Calculated properties

Br2 Pb1 (P-3m1) by r2SCAN+rVV10 → shear modulus 7 GPa, Young's modulus 19 GPa
Hf5Si4 (Pnma) by r2SCAN meta-GGA → net magnetic moment 0.00 μB/atom
orthorhombic GeS (Pnma) by HSE06 hybrid DFT → calculated least direct gap 1.76 eV; vs measured: smallest direct gap 1.59 eV (single crystal, 295 K, photoreflectance)
B4 Bi1 In3 O12 (R-3c) by r2SCAN meta-GGA → shear modulus 64 GPa, Young's modulus 169 GPa
Co3 Mn1 Ti2(10-14) (R-3m) by r2SCAN meta-GGA → surface energy 2.41 J/m2
Ba6 Bi3 K1 Sr1 Te3 (R3) by r2SCAN+rVV10 → net magnetic moment 0.00 μB/atom
Ge4 Se14 Y5(1 -1 2) (P1) by r2SCAN+rVV10 → surface energy 0.57 J/m2
monoclinic perovskite BiScO3 by r2SCAN meta-GGA → net magnetic moment 0.00 μB/atom
Cu1 P1 S1 (Pna21) by r2SCAN meta-GGA → formation energy -0.26 eV/atom
trirutile Ta2VO6(1 1 0) by r2SCAN+rVV10 → work function 4.25 eV
Mg1 S2 Zn1 (F-43m), P_{S} center by the study of a defect (r2SCAN, against HSE06's band edges, with one trapped carrier's self-interaction removed) → defect's formation energy in mid-gap, under the growth that favours it 0.68 eV
Al2 Ba1 O4 (P63/mcm) by HSE06 hybrid DFT → calculated least direct gap 5.91 eV; vs measured: Al2 Ba1 O4 (P63): band gap 5.8 eV (approximate)
InAl4P5 (Cmc21) by r2SCAN meta-GGA → shear modulus 46 GPa, Young's modulus 118 GPa
F5 O2 Ru2 (P-1) by r2SCAN meta-GGA → shear modulus 25 GPa, Young's modulus 56 GPa
Ba1 Ca4 Te5 (C2/m) by r2SCAN+rVV10 → net magnetic moment 0.00 μB/atom
Al3 Cu1 Sc2 (R-3m) by r2SCAN meta-GGA → bulk modulus 100 GPa
Ag2 Cd1 S3 Se1 Sn1(1 1 1) (Cm) by r2SCAN+rVV10 → surface energy 0.53 J/m2
Fe1 Mo5 O36 Y18 (P-3) by r2SCAN+U → density 5.32 g/cm³, energy above competing phases 2 meV/atom
Al3 Ra1 Si1 (P4/nmm) by r2SCAN meta-GGA → formation energy -0.18 eV/atom
Ni16 O32 Po1 Si7 (R3m) by r2SCAN+U (remark: the magnetic order is undecided) → net magnetic moment 0.21 μB/atom
Ag2 Bi1 Y5 (I4/mcm) by GGA-PBEsol → bulk modulus 62 GPa
Ge1 Mn9 (P4/m) by r2SCAN meta-GGA → density 6.58 g/cm³, energy above competing phases 18 meV/atom, cohesive energy 3.34 eV/atom, states at Fermi level 0.55 per eV per atom
Ge2 Ir4 O3 (P-1) by r2SCAN meta-GGA → shear modulus 60 GPa, Young's modulus 148 GPa
Cu1 Li24 P4 Zn7(0001) (P3m1) by r2SCAN meta-GGA → surface energy 0.58 J/m2
Hf2 N3 Sr1 (C2/m) by r2SCAN meta-GGA → volume 13.3 Å³/atom
C15 CaAl2 (Fd-3m) by r2SCAN meta-GGA → volume 21.2 Å³/atom; vs measured: volume 21.49 Å³/atom (diffraction)
GaCrO4 (Cmcm) by r2SCAN+U → density 4.62 g/cm³, energy above competing phases 122 meV/atom
Cs2AuN3 (P4/mbm), (102) surface by r2SCAN+rVV10 → surface energy 0.28 J/m2
Ca1 La1 Si2(0 0 1) (Amm2) by r2SCAN meta-GGA → surface energy 0.65 J/m2
Al15 Au1 O40 Ti8 (Pm) by HSE06 hybrid DFT → calculated band gap 3.24 eV
Bi2 S4 Sn1 (R-3m) by HSE06 with spin-orbit coupling → calculated band gap 0.62 eV; vs measured: Bi2 S4 Sn1 (hexagonal): band gap 0.54 eV
Br1 Cd4 H1 O1 S3 (P21/m) by HSE06+D3 → net magnetic moment 0.00 μB/atom